Computed values

formula; space group; system; functional; remark; result; lab value
3C-CSi; F-43m, #216; -; revPBE; -; "isotropic shear modulus μ (Hill approximation) 188.0 GPa; Hill Young's modulus EH 435.0 GPa; ΔE (vs. P63mc phase) -0.33 meV/atom; isotropic Poisson ratio (VRH) 0.157; hardness (Vickers, empirical estimate) 28.39 GPa"; shear modulus 192 GPa (zinc blende (3C, beta), quoted earlier experiment), Young's modulus 430 GPa (β, cubic), Poisson's ratio 0.168 (experimental value quoted in Table 1 for the B3 phase), Vickers hardness 2550 kgf/mm², or 25.01 GPa (β, ceramic, 2 kgf load, hot pressed)
cubic BiCa6N2Sn; Fm-3m, #225; -; PET-OMat-S (machine-learned potential); -; "isotropic shear modulus μ (Hill approximation) 42.29 GPa; Hill Young's modulus EH 101.2 GPa; C11 104.8 GPa; C12 30.81 GPa; C44 46.23 GPa; isotropic Poisson ratio (VRH) 0.196"; -
tetragonal Ge2PbSi; P-4m2, #115; -; MACE-MPA-0 (machine-learned potential); -; "isotropic shear modulus μ (Hill approximation) 17.11 GPa; Hill Young's modulus EH 45.53 GPa; C11 69.62 GPa; C12 25.46 GPa; C13 37.64 GPa; C33 62.45 GPa"; -
orthorhombic ordered W0.375Mo0.625N; Pmm2, #25; Pmm2 order with 56% unlike pairs; PET-OMat-S (machine-learned potential); -; "isotropic shear modulus μ (Hill approximation) 203.8 GPa; Hill Young's modulus EH 515.9 GPa; relative energy vs. Pm ordering 0.001 meV/atom; isotropic Poisson ratio (VRH) 0.266; longitudinal sound speed in the polycrystalline material 7.391 km/s; vt (polycrystal) 4.175 km/s"; -
Fe2CoMn; Cmcm; -; PET-OMat-S (machine-learned potential); -; "isotropic shear modulus μ (Hill approximation) 140.9 GPa; Hill Young's modulus EH 311.9 GPa"; -
zinc-blende AlP; F-43m, #216; -; GFN1-xTB (tight binding); -; "isotropic shear modulus μ (Hill approximation) 38.00 GPa; Hill Young's modulus EH 96.53 GPa; C11 103.2 GPa; C12 53.34 GPa; C44 50.42 GPa; isotropic Poisson ratio (VRH) 0.270"; -
rhombohedral Au5Zn; R32, #155; -; PET-OMat-S (machine-learned potential); -; "isotropic shear modulus μ (Hill approximation) 17.33 GPa; Hill Young's modulus EH 49.68 GPa; C11 145.7 GPa; C12 122.5 GPa; C13 103.4 GPa; C33 169.6 GPa"; -
trigonal GeS3Sn2; P-3m1, #164; -; PET-MAD-S 1.6 (machine-learned potential); -; "isotropic shear modulus μ (Hill approximation) 32.02 GPa; Hill Young's modulus EH 80.76 GPa; C11 94.80 GPa; C12 29.65 GPa; C13 43.73 GPa; C33 83.72 GPa"; -
wurtzite SZn; -; started as wurtzite; Stillinger-Weber (force field); -; "isotropic shear modulus μ (Hill approximation) 22.24 GPa; Hill Young's modulus EH 61.03 GPa; C11 111.2 GPa; C12 64.93 GPa; C13 63.09 GPa; C33 111.2 GPa"; shear modulus 33.3 GPa (single crystal), Young's modulus 87.3 GPa (single crystal), C11 122 GPa (single crystal, ultrasonic), C12 66.3 GPa, C13 46 GPa (single crystal, ultrasonic), C33 140.8 GPa
GaSi2VO8; I-4m2; -; SevenNet-l3i5 (machine-learned potential); -; "isotropic shear modulus μ (Hill approximation) 72.67 GPa; Hill Young's modulus EH 196.2 GPa; C11 370.4 GPa; C12 139.8 GPa; C13 148.2 GPa; C33 351.5 GPa"; -
BiNbO4; Cmmm; -; MACE-MPA-0 (machine-learned potential); -; "isotropic shear modulus μ (Hill approximation) 57.59 GPa; Hill Young's modulus EH 154.1 GPa"; -
tetragonal CrN3Zr2; I4/mmm, #139; -; MACE-MPA-0 (machine-learned potential); -; "isotropic shear modulus μ (Hill approximation) 106.8 GPa; Hill Young's modulus EH 277.8 GPa; C11 390.3 GPa; C12 168.6 GPa; C13 140.7 GPa; C33 405.5 GPa"; -
TaRu3; Pm-3m; -; PET-MAD-S 1.6 (machine-learned potential); -; "isotropic shear modulus μ (Hill approximation) 80.71 GPa; Hill Young's modulus EH 217.5 GPa; C11 280.5 GPa; C12 215.4 GPa; C44 145.7 GPa; isotropic Poisson ratio (VRH) 0.347"; -
zinc-blende SiGe; F-43m; -; PBE; -; "isotropic shear modulus μ (Hill approximation) 56.19 GPa; Hill Young's modulus EH 134.5 GPa; C11 130.6 GPa; C12 45.64 GPa; C44 67.79 GPa"; -
tetragonal BaCu2Se2; I4/mmm, #139; -; r2SCAN; -; "isotropic shear modulus μ (Hill approximation) 23.16 GPa; Hill Young's modulus EH 61.74 GPa; C11 117.7 GPa; C12 22.02 GPa; C13 43.74 GPa"; -
orthorhombic N2OTi2; Cmc2_1, #36; -; MACE-MPA-0 (machine-learned potential); -; "isotropic shear modulus μ (Hill approximation) 25.71 GPa; Hill Young's modulus EH 68.61 GPa"; -
MgO; -; -; rigid-ion Morse (force field); -; "isotropic shear modulus μ (Hill approximation) 101.0 GPa; Hill Young's modulus EH 252.5 GPa; relative energy vs. the wurtzite polymorph -135.4 meV/atom; isotropic Poisson ratio (VRH) 0.250; longitudinal sound speed in the polycrystalline material 9.292 km/s; vt (polycrystal) 5.363 km/s"; shear modulus 128 GPa (recommended reference value G0, fully dense), Young's modulus 300 GPa (cubic, polycrystal, 293 K), Poisson's ratio 0.18 (298 K), longitudinal speed of sound 9.661 km/s (periclase, polycrystal, 298 K, ultrasonic interferometry), transverse speed of sound 6.05 km/s (Voigt-Reuss-Hill average of measured elastic constants)
tetragonal Fe2Mn2Ni; I4mm, #107; -; PET-OMat-S (machine-learned potential); not the ground state; "isotropic shear modulus μ (Hill approximation) 58.26 GPa; Hill Young's modulus EH 151.3 GPa; C11 170.0 GPa; C12 100.9 GPa; C13 110.1 GPa; C33 144.3 GPa"; -
monoclinic Cu5O4Tl3; C2, #5; -; MACE-MPA-0 (machine-learned potential); -; "isotropic shear modulus μ (Hill approximation) 3.77 GPa; Hill Young's modulus EH 10.86 GPa; isotropic Poisson ratio (VRH) 0.439; longitudinal sound speed in the polycrystalline material 2.180 km/s; vt (polycrystal) 0.721 km/s; elastic Debye temperature θD 91.60 K"; -
zinc-blende CdSe; -; -; r2SCAN+D4; -; "isotropic shear modulus μ (Hill approximation) 14.72 GPa; Hill Young's modulus EH 40.46 GPa; C11 64.31 GPa; C12 48.30 GPa; C44 22.12 GPa"; "CdSe (F-43m): Young's modulus 53 GPa (film, on GaSb (211)B substrate, nanoindentation); CdSe (P63mc): shear modulus 15 GPa (polycrystal, 298 K)"
rhombohedral ordered Hf0.25Zr0.75S2; R-3m, #166; -; MACE-MPA-0 (machine-learned potential); -; "isotropic shear modulus μ (Hill approximation) 58.42 GPa; Hill Young's modulus EH 142.2 GPa; C11 270.5 GPa; C12 48.71 GPa; C13 7.78 GPa; C33 138.3 GPa"; -
Cd2SeTe; R3m; -; PBE; -; "isotropic shear modulus μ (Hill approximation) 13.73 GPa; Hill Young's modulus EH 36.82 GPa; C11 60.47 GPa; C12 29.00 GPa; C13 25.88 GPa; C33 64.71 GPa"; -
trigonal Mg3PSb; P3m1, #156; -; PET-MAD-S 1.6+D3(BJ) (machine-learned potential); -; "isotropic shear modulus μ (Hill approximation) 15.18 GPa; Hill Young's modulus EH 41.61 GPa; C11 88.70 GPa; C12 53.67 GPa; C13 27.50 GPa; C33 89.39 GPa"; -
rhombohedral AlGaIn3N5; R3m, #160; -; GFN1-xTB (tight binding); -; "isotropic shear modulus μ (Hill approximation) 35.06 GPa; Hill Young's modulus EH 92.30 GPa; C11 130.5 GPa; C12 59.02 GPa; C13 56.93 GPa; C33 147.2 GPa"; -
Al; -; -; EAM (force field); -; "isotropic shear modulus μ (Hill approximation) 29.43 GPa; Hill Young's modulus EH 78.43 GPa; C11 112.7 GPa; C12 60.75 GPa; C44 32.00 GPa; isotropic Poisson ratio (VRH) 0.333"; shear modulus 26 GPa (bulk), Young's modulus 70 GPa (bulk), C11 108.2 GPa (fcc, single crystal, 298 K), C12 60.7 GPa (fcc, 298 K), C44 29 GPa (fcc, single crystal), Poisson's ratio 0.34 (bulk)
InBP2; P-4m2; -; MACE-MPA-0 (machine-learned potential); -; "isotropic shear modulus μ (Hill approximation) 22.72 GPa; Hill Young's modulus EH 62.28 GPa; C11 121.9 GPa; C12 32.33 GPa; C13 75.72 GPa; C33 140.7 GPa"; -
α-AlF3; R-3c; on the lattice of GaF3; r2SCAN; -; "isotropic shear modulus μ (Hill approximation) 66.47 GPa; Hill Young's modulus EH 113.5 GPa; C11 98.13 GPa; C12 -54.09 GPa; C13 16.09 GPa"; -
trigonal C3VWZr; P3m1, #156; -; PET-OMAD-S (machine-learned potential); -; "isotropic shear modulus μ (Hill approximation) 170.9 GPa; Hill Young's modulus EH 427.2 GPa; C11 502.4 GPa; C12 165.7 GPa; C13 192.8 GPa; C33 458.3 GPa"; -
ilmenite-type O3SnZn; -; -; PET-MAD-S 1.6 (machine-learned potential); -; "isotropic shear modulus μ (Hill approximation) 53.75 GPa; Hill Young's modulus EH 145.9 GPa; C11 311.1 GPa; C12 154.4 GPa; C13 99.06 GPa; C33 235.3 GPa"; -
orthorhombic Al3AsP2; Imm2, #44; -; PET-OMAD-S (machine-learned potential); -; "isotropic shear modulus μ (Hill approximation) 40.03 GPa; Hill Young's modulus EH 102.5 GPa"; -
InSb; -; -; PET-OMat-S (machine-learned potential); -; "isotropic shear modulus μ (Hill approximation) 16.37 GPa; Hill Young's modulus EH 42.87 GPa; C11 50.13 GPa; C12 31.20 GPa; C44 23.61 GPa; isotropic Poisson ratio (VRH) 0.309"; shear modulus 22.1 GPa (isotropic average of measured elastic constants), Young's modulus 61.9 GPa (zincblende, isotropic polycrystal average), C11 67.2 GPa (zincblende, 298 K), C12 36.5 GPa (single crystal, 298 K, adiabatic), C44 30.2 GPa (cubic ZnS structure), Poisson's ratio 0.298 (isotropic average of measured elastic constants)
MnZn; Pm-3m; -; PET-OMat-S (machine-learned potential); -; "isotropic shear modulus μ (Hill approximation) 30.19 GPa; Hill Young's modulus EH 81.06 GPa; C11 86.92 GPa; C12 85.07 GPa; C44 96.22 GPa; isotropic Poisson ratio (VRH) 0.342"; -